Compound & Symmetry & Case & Method & Remark & Highest phonon wavenumber at q = 0 (without LO–TO splitting) [cm⁻¹] & expt. \\
\hline
chalcopyrite AgInSe2 & I-42d & biaxially strained by +1.5% in the (110) plane & HSE06 & without LO-TO splitting & 204 & unstrained AgInSe2 (I-42d): highest zone-centre phonon = 219 cm⁻¹ (single crystal, polarised far-infrared reflectivity at room temperature) \\
Pb4MgTeSe4 & I4/m & - & GFN1-xTB (tight binding) & without LO-TO splitting & 188 & - \\